DFT results

## As2K2Sn (space group Ibam), -1.6% uniaxial strain along [010]
CHGNet 0.3.0+D3(BJ) (machine-learned potential) results
volume: 31.3 Å³ per atom

## InPd2Zr (space group P4/mmm)
HSE12s results
volume: 18.4 Å³ per atom

## As2CdCuLa (space group P3m1)
GGA-PBEsol results
volume: 22.3 Å³ per atom

## SnTe2 (tin ditelluride) (space group R-3m)
BEEF-vdW results
volume: 33.3 Å³ per atom

## BiPbPd6 (space group Cmmm), P4/mmm order
r²SCAN results
volume: 17.0 Å³ per atom

## ordered Ge2Si2H3Cl5 (space group P-1)
HSE06+D3 results
volume: 24.8 Å³ per atom

## P6Sc8Zr (space group R-3), at 1.5 GPa
LDA results
volume: 18.8 Å³ per atom

## Hg3Se4Te2Zn3 (space group P3m1), +2% biaxial strain in the (0001) plane
r²SCAN results
volume: 28.7 Å³ per atom

## HfPd8 (space group I4/mmm)
AM05 results
volume: 14.9 Å³ per atom

## Pt2S3Se3Ti (space group P3m1)
r2SCAN+D3(BJ) results
volume: 20.3 Å³ per atom

## As3In7P4 (space group R3m), R3m order with 14% unlike pairs
MS0 results
volume: 27.1 Å³ per atom

## Cu3Ga (space group Fm-3m)
GGA-PBEsol results
volume: 12.0 Å³ per atom

## alpha-BFO, -2% biaxial strain in the (11-20) plane
HSE06 results
volume: 12.2 Å³ per atom
observed: unstrained BiFeO3 (R3c): volume = 12.36 Å³/atom (296 K, diffraction)

## O4TiW (space group I41md), +2.4% biaxial strain in the (001) plane
r²SCAN results
volume: 11.2 Å³ per atom

## CuFeTa2 (space group P4/mmm)
r²SCAN results
volume: 14.6 Å³ per atom

## CaH6IrNa (space group P4/nmm), +0.8% biaxial strain in the (001) plane
HSE06 results
volume: 10.8 Å³ per atom